Computed values

rhombohedral SrCu4As2 (R-3m), Y(Sr) center, substitution level 1/4
functional: GGA-PBEsol
electronic density of states near the Fermi level (within about 0.4 eV): 0.225 states/eV per atom

Fe (R-3m), Co substituting for Fe, under +4.5% of biaxial strain in the (111) plane, 5% Co
functional: GGA-PBEsol
lattice parameter along the a axis: 4.115 Å
lattice constant c: 2.376 Å
average bond length at the dopant site (8 nearest neighbors): 2.466 Å
atomic volume change ΔΩ/Ω_0: 0.234 %

rhombohedral SnSiGe2 (R3m), B(Si) center, substitution level 1/7
functional: GGA-PBE
lattice parameter along the a axis: 4.104 Å
lattice constant c: 20.50 Å
average bond length at the dopant site (4 nearest neighbors): 2.187 Å
atomic volume change ΔΩ/Ω_0: -3.589 %

trigonal GeTiO4 (P312)
functional: rigid-ion Morse (force field)
remark: doubtful
atomic volume: 22.0 Å³/atom

YAP (yttrium monoaluminate), (100) facet, 5.3 Å thick
functional: MACE-MPA-0 (machine-learned potential)
specific surface energy: 1.21 J m-2

cubic cesium hexaiodostannate(IV) (Cs2SnI6) (Fm-3m), Ta(Sn) center, substitution level 1/4
functional: DFT-LDA
remark: doubtful: it includes the strain energy of another functional's geometry
substitution energy: -0.65 eV

wurtzite aluminium arsenide (11-20) surface (P6_3mc), 6.0 Å thick
functional: GGA-PBEsol
E_vac − E_VBM: 5.47 eV
experimental value: AlAs (F-43m): ionisation energy 6 eV

orthorhombic In3GaP4 (Amm2), Se(P) center (next to 2 Ga and 2 In), 12.5% Se doping
functional: r²SCAN
calculated widest band gap in the vicinity of the Fermi level: 0.602 eV
calculated energy gap between occupied and unoccupied states: 0.000 eV
experimental value: In0.75Ga0.25P (P63mc): band gap 1.6 eV (nanostructure, 10 K, photoluminescence assigned to band-to-band emission)

AuAg9In2 (P4/mmm)
functional: SevenNet-l3i5 (machine-learned potential)
elastic stiffness constant C44: 11.73 GPa
Poisson's ratio from the Hill-averaged bulk and shear moduli: 0.435

tetragonal tungsten silicide (001) surface, 11.7 Å thick
functional: GGA-PBEsol
electron work function: 4.51 eV
experimental value: WSi2 (I4/mmm): work function 4.7 eV (300 K)

rhombohedral BiSbSe2Te (R3m)
functional: PET-OMAD-S+D3(BJ) (machine-learned potential)
formation enthalpy: -0.24 eV per atom

hexagonal Li2Co3NbO8 (P6_3mc), neutral V(Li) center (site 1 of 2), 28 atoms per supercell
functional: GGA-PBE
mean outward NN displacement Δr around the defect: 0.033 Å
displacement d_max of the most displaced host atom: 0.064 Å

orthorhombic NbW2MoSe8 (Pmm2), Fe(W) center (site 2 of 2), substitution level 1/4
functional: PBE+D3(BJ)
remark: doubtful
substitution energy: 0.63 eV

tetragonal Ba2SnPbO6 (100) surface (I4/m), 5.9 Å thick
functional: GGA-PBEsol
specific surface energy: 0.82 J m-2

Ga2Al3As5 (Cm), (11-20) surface, 4.0 Å film
functional: r²SCAN
E_vac − E_VBM: 5.75 eV

cubic K2TaNbO6 (Fm-3m)
functional: revTPSS
atomic volume: 12.9 Å³/atom